* tetragonal Mg3BN3 (space group P4/mmm), boron self-interstitial, in the growth that favours it most: r2SCAN with HSE06 band edges (remark: further charges may be stable) formation energy (charge +1, Fermi level at VBM) 1.27 eV
* trigonal YOF, carbon incorporated on the oxygen sublattice, in the growth that favours it most: r2SCAN with HSE06 band edges (remark: further charges may be stable) formation energy (charge -2, Fermi level at VBM) 11.89 eV
* Heusler AlNbNi2, (100) surface, top layer a half layer of Ni, then NbAl: r2SCAN meta-GGA E_vac − EF 4.5 eV
* orthorhombic SnSe (space group Pnma), fluorine incorporated on the selenium sublattice, in the growth that favours it most: r2SCAN+rVV10 with HSE06 band edges (remark: further charges may be stable) formation energy with the Fermi level at midgap 0.82 eV
* BaYAgSe3 (space group Cmcm), Ba on Ag's site, in the growth that favours it most: r2SCAN+rVV10 with HSE06 band edges formation energy (charge +1, Fermi level at VBM) 3.30 eV, formation energy (charge 0, Fermi level at VBM) 5.34 eV
* NaBeAs (space group P63/mmc), (0001) surface, ending in half a plane of Na over BeAs, from the bulk band edges: HSE06 hybrid DFT CBM depth below vacuum 0.2 eV
* zinc-blende InSb (space group F-43m), tin incorporated on the antimony sublattice: r2SCAN+rVV10 with HSE06 band edges unpaired electron count at charge 0 1, unpaired electron count at charge -1 0.00
* In2GeS4 (space group Pnma), interstitial H: r2SCAN with HSE06 band edges (-/+) charge transition level above the VBM 1.08 eV, (-/+) charge transition level below the CBM 0.21 eV
* Cr0.75Ta2.25B4 (space group Immm), statistically disordered mixed crystal: r2SCAN meta-GGA V/N 10 Å³ per atom
* monoclinic HfO2 (space group P2_1/c), complex of sulfur incorporated on the oxygen sublattice and scandium incorporated on the hafnium sublattice: r2SCAN meta-GGA (remark: a level of S_O–Sc_Hf may be missing) metastable (3+/4+) charge transition level above the VBM 0.09 eV, metastable (2+/3+) charge transition level above the VBM 1.18 eV, metastable (+/2+) charge transition level above the VBM 0.63 eV, metastable (0/+) charge transition level above the VBM 1.96 eV, metastable (-/0) charge transition level above the VBM 1.15 eV
* triclinic AgOF (space group P-1), (001) surface, top layer a half layer of O, then a half layer of O and Ag: r2SCAN meta-GGA γ_surf 0.1 J m-2
* trigonal Ir2Ru (space group P-3m1), (01-11) surface, top layer Ir2Ru, then Ir2Ru: r2SCAN meta-GGA E_vac − EF 5.4 eV
* monoclinic SrSiN2 (space group P2_1/c): r2SCAN meta-GGA theoretical electronic band gap 3.4 eV; vs expt.: optical gap 4.2 eV (roughly, at an unstated temperature)
* bromellite (BeO), interstitial lithium atom: r2SCAN with HSE06 band edges (remark: further charges may be stable) unpaired electron count at charge +1 0.00, unpaired electron count at charge 0 1
* AgCu2NbSe4 (space group P-42m), Gd on Ag's site, in the growth that favours it most: r2SCAN+rVV10 with HSE06 band edges formation energy (charge +1, Fermi level at VBM) 2.15 eV, formation energy (charge 0, Fermi level at VBM) 3.47 eV, formation energy (charge -1, Fermi level at VBM) 5.34 eV
* Ti0.75Ta2.25AlC2 (space group P6_3/mmc), statistically disordered mixed crystal: r2SCAN meta-GGA alloy formation energy relative to the end members -20.8 meV atom⁻¹, regular-solution interaction parameter -0.222 eV per shared site, crystallographic density Dx 10.46 g/cm3, departure of the cell volume from Vegard's law (positive if larger) 0.0 %